Formula  Symmetry  System  experiment  Method  Remark  Result
Sc3InN4  R-3m  neutral N vacancy (next to 3 In and 3 Sc), 32-atom cell, from the pure elements  -  GGA-PBEsol  -  defect formation enthalpy ΔHf 2.04 eV
NbHfNO3  P21, monoclinic  (100) surface plane, 14.9 Å film  -  GGA-PBEsol  -  EA 4.48 eV
Ni12CoFeMn2  I4/mmm, tetragonal  -  -  PET-OMat-S (machine-learned potential)  -  atomic volume 11.1 Å³/atom
CaH2  P42/mnm  -  -  GGA-PBEsol  -  stiffness matrix element C11 -179.8 GPa; stiffness matrix element C12 245.7 GPa; stiffness matrix element C13 26.35 GPa; stiffness matrix element C33 94.35 GPa; stiffness matrix element C44 21.51 GPa
ordered Al0.25Ga0.75As  Pm-3m, cubic  -  -  GGA-PBE  -  bulk elastic modulus 76 GPa
C49 TiSi2  Cmcm  (001) surface, 7.2 Å film  -  BLYP  -  density of electronic states g(E) within roughly 0.2 eV on either side of the Fermi level 0.461 states/eV per atom
titanium(IV) oxide  Imma, orthorhombic  erbium replacing titanium (Er(Ti)), under +3% of biaxial strain in the (100) plane, 1 in 10  -  PBE0+D3(BJ)  -  calculated energy gap between occupied and unoccupied states 1.615 eV; net spin magnetisation per cell 4 Bohr magnetons; highest spin moment of any atom 3.358 Bohr magnetons
In2CS  P3m1, trigonal  (11-20) surface plane, 7.6 Å film  -  GGA-PBE  doubtful: it includes the strain energy of another functional's geometry  surface energy σ 0.71 J/m2
rhombohedral bismuth(III) iodide  -  two-dimensional crystal, 2 layers  BiI3 (R-3): ionisation energy = 6.3 eV (film, ultraviolet photoelectron spectroscopy)  PBE0@PBE  -  E_vac − E_VBM 7.26 eV
ZrSe2  Pca21  (100) surface, 10.0 Å film  -  GGA-PBEsol  -  mean nearest-neighbor separation 2.575 Å; vertical distance between the film's topmost and bottommost nuclei 8.872 Å; closest atom–atom distance 2.450 Å
ordered In0.25Ga0.25Al0.5N  Cm, monoclinic  (010) surface plane, 8.1 Å film  -  r²SCAN  -  EA 3.75 eV
Sn2ZnNi  P-3m1, trigonal  (10-10) surface plane, 3.6 Å film  -  GGA-PBEsol  -  surface energy σ 0.89 J/m2
niobium digermanide  P6222, hexagonal  -  -  r²SCAN  -  density of electronic states g(E) within roughly 0.2 eV on either side of the Fermi level 0.417 states/eV per atom
ordered HfS1.8Se0.2  P3m1, trigonal  -  -  HSE06@PBE  -  calculated maximum gap around the Fermi energy 1.221 eV; calculated energy gap between occupied and unoccupied states 1.221 eV
Ga4Se3S3  P1  -  -  GGA-PBE  -  ΔE_mix vs. Cc Ga2Se3 and Cc Ga2S3 7.833 meV atom⁻¹
Pb3Se2Te  Immm, orthorhombic  (100) surface plane, 4.5 Å film  -  GGA-PBE  -  mean nearest-neighbor separation 2.895 Å; vertical distance between the film's topmost and bottommost nuclei 2.475 Å; closest atom–atom distance 2.849 Å